Calculated properties

## orthorhombic Ga3BP3As (space group Amm2)
r²SCAN results
remark: without LO-TO splitting
highest zone-center phonon: 612 cm-1

## trigonal HfSc2SrO6 (space group P-3m1)
PET-OMat-S (machine-learned potential) results
remark: without LO-TO splitting
highest zone-center phonon: 803 cm-1

## trigonal Al2Ga2P3N (space group P3m1)
SevenNet-0 (machine-learned potential) results
remark: without LO-TO splitting
highest zone-center phonon: 623 cm-1

## tetragonal Sc2BaO2 (space group I4/mmm)
HSE results
remark: without LO-TO splitting
highest zone-center phonon: 548 cm-1

## InSbSSe2 (space group P3m1)
PET-OMAD-S+D3(BJ) (machine-learned potential) results
remark: without LO-TO splitting
highest zone-center phonon: 236 cm-1

## VAu (space group P4/nmm), at 16 GPa
GGA-PBEsol results
remark: without LO-TO splitting
highest zone-center phonon: 248 cm-1

## 2H-tin(IV) sulfide, strained +1.5% in shear between [0001] and [11-20]
r2SCAN+D3(BJ) results
remark: without LO-TO splitting
highest zone-center phonon: 345 cm-1
measured: unstrained SnS2 (P-3m1): highest zone-centre phonon = 339 cm⁻¹ (single crystal, room-temperature far-infrared reflectivity)

## orthorhombic SnPb4Te5 (space group Immm)
PET-OMAD-S (machine-learned potential) results
remark: without LO-TO splitting
highest zone-center phonon: 111 cm-1

## orthorhombic TlAgSe (space group Pnma), (010) biaxial strain, ε = -1.6%
r²SCAN results
remark: without LO-TO splitting
highest zone-center phonon: 158 cm-1

## rhombohedral AlSc2Y2N5 (space group R3m), uniaxial [1-100] strain of -1%
GGA-PBEsol results
remark: without LO-TO splitting
highest zone-center phonon: 643 cm-1

## trigonal SnHf2S4Se2 (space group P-3m1)
rVV10 results
remark: without LO-TO splitting
highest zone-center phonon: 308 cm-1

## tetragonal GaAu3Mg4 (space group P4/mmm)
SevenNet-l3i5 (machine-learned potential) results
remark: without LO-TO splitting
highest zone-center phonon: 229 cm-1

## InGeSb2 (space group R-3m)
GGA-PBEsol results
remark: without LO-TO splitting
highest zone-center phonon: 135 cm-1

## epsilon-cobalt monosilicide, uniaxial [110] strain of +2.4%
PET-OMat-S (machine-learned potential) results
remark: without LO-TO splitting
highest zone-center phonon: 427 cm-1
measured: unstrained CoSi (B20 cubic, P213): highest zone-centre phonon = 423.4 cm⁻¹ (single crystal, 40 K, inelastic neutron scattering)

## Ba2InAlO5 (space group Imma)
MACE-MPA-0 (machine-learned potential) results
remark: without LO-TO splitting
highest zone-center phonon: 780 cm-1

## cubic PdCo3C (space group Pm-3m)
MACE-MPA-0 (machine-learned potential) results
remark: without LO-TO splitting
highest zone-center phonon: 464 cm-1

## BaCaPd2O6 (space group Amm2)
HSE results
remark: without LO-TO splitting
highest zone-center phonon: 666 cm-1

## tetragonal Zn5Ga2Ag (space group I4/mmm)
GGA-PBEsol results
remark: without LO-TO splitting
highest zone-center phonon: 191 cm-1

## monoclinic AlYLi2SeS3 (space group Pm), in the unit cell of Li2YScSeS3
GGA-PBEsol results
remark: without LO-TO splitting
highest zone-center phonon: 362 cm-1

## HfTaIn4 (space group P4/mmm)
HISS+SOC results
remark: without LO-TO splitting
highest zone-center phonon: 169 cm-1

## tetragonal Rh2MnTa (space group P4/mmm)
MACE-MPA-0 (machine-learned potential) results
remark: without LO-TO splitting
highest zone-center phonon: 217 cm-1

## LiIrSe2 (space group P-3m1), on the lattice of LiIrS2
r²SCAN results
remark: without LO-TO splitting
highest zone-center phonon: 376 cm-1

## tetragonal TlCaN (space group P4/nmm)
r²SCAN results
remark: without LO-TO splitting
highest zone-center phonon: 584 cm-1

## LiNi2P2 (space group I4/mmm), +3% biaxial strain in the (001) plane
r²SCAN results
remark: without LO-TO splitting
highest zone-center phonon: 465 cm-1

## monoclinic ordered Mg0.4Zn0.6O (space group Cm)
MACE-MPA-0 (machine-learned potential) results
remark: without LO-TO splitting
highest zone-center phonon: 548 cm-1

## rhombohedral CdSrO2 (space group R-3m)
PET-OMAD-S (machine-learned potential) results
remark: without LO-TO splitting
highest zone-center phonon: 427 cm-1

## rhombohedral YCaS2 (space group R-3m)
PET-OMat-S (machine-learned potential) results
remark: without LO-TO splitting
highest zone-center phonon: 276 cm-1

## orthorhombic NbW4C5 (space group Amm2)
PET-OMAD-S (machine-learned potential) results
remark: without LO-TO splitting
highest zone-center phonon: 679 cm-1

## trigonal AlK2F6 (space group P-3m1)
BEEF-vdW results
remark: without LO-TO splitting
highest zone-center phonon: 522 cm-1

## monoclinic Ga2InAl2As5 (space group Cm), (010) biaxial strain, ε = -1.2%
PET-OMAD-S+D3(BJ) (machine-learned potential) results
remark: without LO-TO splitting
highest zone-center phonon: 371 cm-1

## rhombohedral KHBr2 (space group R-3m), in the unit cell of KHCl2
SevenNet-0 (machine-learned potential) results
remark: without LO-TO splitting
highest zone-center phonon: 1179 cm-1

## Heusler TiRu2Al (space group Fm-3m)
r²SCAN results
remark: without LO-TO splitting
highest zone-center phonon: 330 cm-1